crystal & space group & measured & theory & result \\
\hline
La$_{2}$TiIr$_{4}$P$_{3}$ & #115 & - & r2SCAN & unit-cell edge length a 4.097 angstrom; cell parameter along the c axis 10.36 angstrom \\
ytterbium dirhodium disilicide & #139 & a = 4.007 Å (tetragonal ThCr2Si2 type, single crystal, x-ray diffraction) & r2SCAN & unit-cell edge length a 4.042 angstrom \\